{"compound": "niobium copper germanide NbCuGe", "space_group": "Pnma, #62", "method": "r²SCAN", "crystal density [g/cc]": 8.62, "energy relative to the most stable decomposition products [meV atom⁻¹]": 15, "cohesive energy per atom [eV/atom]": 5.06, "density of states at the Fermi energy [per eV per atom]": 0.10}
{"compound": "alpha-GaF3", "method": "r²SCAN", "average volume per atom [A^3/atom]": 11.5, "experiment": "volume = 11.77 Å³/atom (293 K, diffraction)"}
{"compound": "strontium tin oxide SrSnO3", "space_group": "P63/mmc, #194", "method": "r²SCAN", "average volume per atom [A^3/atom]": 15.4, "experiment": "SrSnO3 (Pnma): volume = 13.07 Å³/atom (diffraction)"}
{"compound": "intermetallic Re3Ni7", "space_group": "C2/m, #12", "method": "revTPSS", "E_form [eV/atom]": 0.06}
{"compound": "bismuth indium telluride BiIn3Te4", "space_group": "I4/mmm, #139", "method": "r²SCAN+rVV10", "bulk modulus K [GPa]": 47}
{"compound": "hexagonal ZrO", "method": "LDA", "crystal density [g/cc]": 7.24, "energy relative to the most stable decomposition products [meV atom⁻¹]": -71, "density of states at the Fermi energy [per eV per atom]": 0.04}
{"compound": "In4GeAs2S(110)", "space_group": "I-4, #82", "method": "r²SCAN+rVV10", "surface energy γ [J m⁻²]": 0.71}
{"compound": "intermetallic LuPdIn(20-21)", "space_group": "P-62m, #189", "method": "r²SCAN", "surface energy γ [J m⁻²]": 1.25}
{"compound": "lithium ytterbium chloride LiYb2Cl5", "space_group": "C2/c, #15", "system": "(110) surface", "method": "r²SCAN+rVV10", "remark": "perhaps lowered by a distortion", "surface energy γ [J m⁻²]": 0.57}
{"compound": "PrTiSbO6(11-22)", "space_group": "P312, #149", "method": "r²SCAN", "surface energy γ [J m⁻²]": 1.08}
{"compound": "HoNbGe", "space_group": "P4/nmm", "method": "r²SCAN", "bulk modulus K [GPa]": 110}
{"compound": "tin sulfide SnS2", "space_group": "Fd-3m, #227", "method": "r²SCANh", "net magnetization [μ_B/atom]": 0.00}
{"compound": "magnesite (MgCO3)", "space_group": "R-3c, #167", "method": "r²SCAN", "crystal density [g/cc]": 3.04, "energy relative to the most stable decomposition products [meV atom⁻¹]": -149, "cohesive energy per atom [eV/atom]": 5.76, "experiment": "density = 3 g/cm³ (magnesite, 288 to 293 K), cohesive energy = 2725 kJ/mol (standard enthalpy of atomization)"}
{"compound": "CaCu5-type GdCo5", "method": "r²SCAN", "crystal density [g/cc]": 9.02, "energy relative to the most stable decomposition products [meV atom⁻¹]": 7, "cohesive energy per atom [eV/atom]": 4.67, "density of states at the Fermi energy [per eV per atom]": 1.20, "experiment": "density = 8.8 g/cm³ (CaCu5 type)"}
{"compound": "strontium silver scandium oxide Sr2AgScO4", "space_group": "P21/c, #14", "method": "r²SCAN", "E_form [eV/atom]": -2.70}
{"compound": "hafnium germanide Hf3Ge2", "space_group": "P4/mbm, #127", "system": "(110) surface", "method": "GGA-PBEsol", "vacuum work function [eV]": 4.30}
{"compound": "Ir3Te8", "space_group": "R-3", "system": "(10-11) surface", "method": "RPBE", "adsorption energy of atomic hydrogen at the GGA-RPBE level [eV]": -0.62, "adsorption energy of atomic oxygen at the GGA-RPBE level [eV]": 1.46, "RPBE adsorption energy of H relative to that of O [eV]": -2.08}
{"compound": "Hg4Te2SeS", "space_group": "I-42m, #121", "method": "r²SCAN+rVV10", "net magnetization [μ_B/atom]": 0.00}
{"compound": "perovskite LaYO3(110)", "method": "r²SCAN", "surface energy γ [J m⁻²]": 1.32}
{"compound": "Ca3MgO", "space_group": "Pm-3m", "system": "(100) surface", "method": "r²SCAN", "ΔE_ads of undissociated NH3 at the r²SCAN level [eV]": -0.62}
{"compound": "La5PTe4", "space_group": "I4/mmm", "method": "r²SCAN+rVV10", "average volume per atom [A^3/atom]": 32.5}
{"compound": "ZrSnO4", "space_group": "Cmmm", "system": "interstitial Ge", "method": "r²SCAN, against HSE06's band edges", "donor ionization energy ΔE_D from the conduction band edge [eV]": 0.38, "ionisation energy of the defect's deepest level with respect to the closer band edge [eV]": 0.60}
{"compound": "GdO(NO2)", "space_group": "Aem2, #39", "method": "r²SCAN+rVV10", "E_form [eV/atom]": -1.98}
{"compound": "alpha-AgVO3(010)", "system": "on: cation", "method": "r²SCAN+U", "E_ad of CO on a metal(loid) cation [eV]": -0.51, "E_ad of H2O on a metal(loid) cation [eV]": -0.58, "CO adsorption energy minus H2O adsorption energy on a metal/metalloid cation [eV]": 0.07}
{"compound": "bismuth indium selenide Bi3InSe6", "space_group": "R3m, #160", "method": "HSE06", "calculated bandgap energy [eV]": 0.79, "experiment": "Bi1.5In0.5Se3 (alloy, R-3m): band gap = 0.6 eV (film, optical)"}
{"compound": "Zn16Al16O15N16Se", "space_group": "Cm, #8", "method": "r²SCANh", "net magnetization [μ_B/atom]": 0.00}
{"compound": "NaAl(AsO4)F", "space_group": "C2/c", "method": "r²SCAN", "crystal density [g/cc]": 3.91, "energy relative to the most stable decomposition products [meV atom⁻¹]": -43, "cohesive energy per atom [eV/atom]": 4.92, "experiment": "density = 3.9 g/cm³ (durangite, single crystal, approximate, from specific gravity)"}
{"compound": "TiTa3N4", "space_group": "Pm-3m", "method": "r²SCAN", "shear modulus [GPa]": 144, "Young's modulus [GPa]": 380}
{"compound": "Ge3SiO8", "space_group": "P3221", "method": "r²SCAN", "E_form [eV/atom]": -2.07}
{"compound": "intermetallic MnGa2(100)", "space_group": "P4/mmm, #123", "method": "RPBE", "OH adsorption energy (RPBE) [eV]": -0.27, "OOH adsorption energy (RPBE) [eV]": 2.99, "E_ads(OH) − E_ads(OOH) (RPBE) [eV]": -3.255}
{"compound": "calcium yttrium oxide CaY2O4", "space_group": "Pnma, #62", "method": "r²SCAN", "average volume per atom [A^3/atom]": 13.8}
{"compound": "AgZn2O(BO3)", "space_group": "P21/c, #14", "system": "neutral O-site vacancy", "method": "HSE06", "ΔM_tot per vacancy [Bohr magnetons]": 0.00}